Simulation summary

We ran LAK on ordered MoSe1.25S0.75 (space group Cm) (+1% strain along [010], no Poisson relaxation) (remark: doubtful) and found that its electron band mass is 0.93 m_0.
We ran DFT-PBE on Tl3SbTe3 (space group R3m) and found that its V/N is 37.8 Å3/atom.
When RuNbN2 (space group I41/amd) (constrained to the TiNbN2 lattice) is calculated with DFT-PBEsol, the calculated band gap is 0.00 eV.
When CoAl (space group Pmm2) (started as Pmm2) is calculated with DFT-r2SCAN, the magnetic moment is 0.59 μ_B/atom.
We ran rVV10 on SnTiS2Se2 (space group P3m1) and found that its wavenumber of the lowest-lying optical phonon at the Brillouin zone centre (negative if imaginary) is 25.17 cm⁻¹.
We ran DFT (LDA) on an isolated sheet of SnSSe (constrained to the PtSSe lattice) and found that its calculated direct gap E_g,dir is 0.868 eV.
We ran rigid-ion Morse (force field) on CaSrZr2O6 (space group Cmmm) and found that its wavenumber of the lowest-lying optical phonon at the Brillouin zone centre (negative if imaginary) is -45.34 cm⁻¹.
When SnSi3CGe3 (space group Cm) (uniaxial strain ε = +2% along [100]) is calculated with GFN1-xTB (tight binding), the total energy per atom referenced to zero strain is 2.711 meV/atom and the tension-positive uniaxial stress is 2.140 GPa.
When FeGa4 (space group Im-3m) is calculated with DFT-r2SCAN (remark: doubtful: it includes the strain energy of another functional's geometry), the formation energy from the elements is -0.02 eV/atom.
When PbMgSeTe (space group P3m1) is calculated with PET-OMat-S (machine-learned potential), the V/N is 36.0 Å3/atom.
Experimentally, unstrained Si (Fd-3m) has an electron mass of 0.26 mₑ (a conductivity mass). When elemental silicon (space group C2/m) (+3.6% strain along [100], no Poisson relaxation) is calculated with GFN1-xTB (tight binding) (remark: doubtful), the electron band mass is 0.41 m_0.
We ran DFT-PBEsol on K2TaNbO6 (space group Fm-3m) and found that its length of lattice vector a is 7.972 Å, its mass per unit volume is 5.874 g/cm3 and its mean nearest-neighbour distance is 2.158 Å.
We ran PET-OMat-S (machine-learned potential) on Ta2CS (space group Amm2) and found that its V/N is 14.5 Å3/atom.
When Cd2ZnTe3 (space group I-4m2) (uniaxial strain ε = -2% along [001]) is calculated with DFT-PBEsol, the hole effective mass m_h* harmonically averaged over directions is 0.157 m_0, the total energy per atom referenced to zero strain is 1.209 meV/atom and the tension-positive uniaxial stress is -0.552 GPa.
In the lab, Li2SrTa2O7 (I4/mmm) shows a band gap of 3.9 eV (powder, diffuse reflectance). We ran DFT (LDA) on layered perovskite Li2SrTa2O7 (space group I4/mmm) and found that its calculated band gap is 2.10 eV.
We ran DFT-PBEsol on SnGeSi2O8 (space group C2) (+1.6% strain along [100], no Poisson relaxation) and found that its electron band mass is 0.61 m_0.
We ran PET-OMAD-S (machine-learned potential) on NbSiC2 (space group R3m) and found that its single-crystal elastic constant C44 is 45.92 GPa, its ν (Hill average) is 0.328, its speed of sound (longitudinal, polycrystalline) is 7.767 km/s, its transverse wave speed c_T in a polycrystalline solid is 3.933 km/s and its Debye temperature from elastic constants is 570.6 K.
When Ba2ZrTiO6 (space group P4/mmm) is calculated with GW (G0W0 from PBEsol), the calculated direct gap E_g,dir is 3.798 eV.
When CaCdSbI (space group Pmm2) (1 GPa) is calculated with DFT-PBE (remark: doubtful), the hole effective mass m_h* harmonically averaged over directions is 1.988 m_0.
We ran vdW-DF2 on La2CrO4 (space group I4/mmm) and found that its magnetic moment is 0.35 μ_B/atom.
We ran PBE+U on Li5Fe2Ni5O12 (space group C2) and found that its largest atomic spin magnetic moment is 4.230 μ_B.
We ran DFT-PBE on an isolated sheet of TiSnS4 (constrained to the ZrSnS4 lattice) and found that its wavenumber of the lowest-lying optical phonon at the Brillouin zone centre (negative if imaginary) is -137.2 cm⁻¹.
When Cs2ZnS2 (space group Ibam) ((001) in-plane biaxial strain of +4.5%) is calculated with SevenNet-l3i5 (machine-learned potential), the V/N is 36.0 Å3/atom.
We ran DFT-PBE on ordered In0.5Al0.5N (space group P3m1) ((0001) in-plane biaxial strain of -2%) and found that its wavenumber of the lowest-lying optical phonon at the Brillouin zone centre (negative if imaginary) is 139.1 cm⁻¹.
When AuInClBr (space group Amm2) is calculated with DFT (LDA) (remark: doubtful: it includes the strain energy of another functional's geometry), the formation energy from the elements is -0.52 eV/atom.
Experimentally, unstrained MnSe (P63mc) has a volume of 24.70 Å³/atom (diffraction). When manganese(II) selenide (space group I-4m2) ((110) in-plane biaxial strain of -2.4%) is calculated with DFT-PBE, the V/N is 24.1 Å3/atom.
When GaNbC2 (space group P63mc) is calculated with DFT-PBE (remark: doubtful: it includes the strain energy of another functional's geometry), the formation energy from the elements is 0.28 eV/atom.
We ran DFT-PBEsol on TiCrO2 (space group P-3m1) (remark: doubtful: it includes the strain energy of another functional's geometry) and found that its formation energy from the elements is -1.72 eV/atom.
When HfWSiPd (space group Pmmm) is calculated with DFT-PBE, the bulk elastic modulus is 185 GPa.
We ran HSEsol on Hf2ZrTiO8 (space group Cmmm) ((010) in-plane biaxial strain of -1.2%) and found that its calculated direct gap E_g,dir is 4.331 eV.
We ran SevenNet-0 (machine-learned potential) on ordered Mg0.625Cd0.375S (space group P-4) (uniaxial strain ε = +1% along [100]) and found that its V/N is 24.3 Å3/atom.
We ran revPBE on an isolated sheet of platinum ditelluride and found that its E_vac − E_CBM is 3.77 eV.